Computed values

Cu2ZnSnS4 [I-4] by DFT (r2SCAN) → volume per atom 20 Å³/atom; vs experiment: volume 20.02 Å³/atom (293 K, diffraction)
N (nitrogen) [#15], -1% [001] uniaxial strain by PET-OMAD-S+D3(BJ) (machine-learned potential) (remark: doubtful: it relaxed to a cell whose proportions differ from the given one's by over 8%) → volume per atom 23 Å³/atom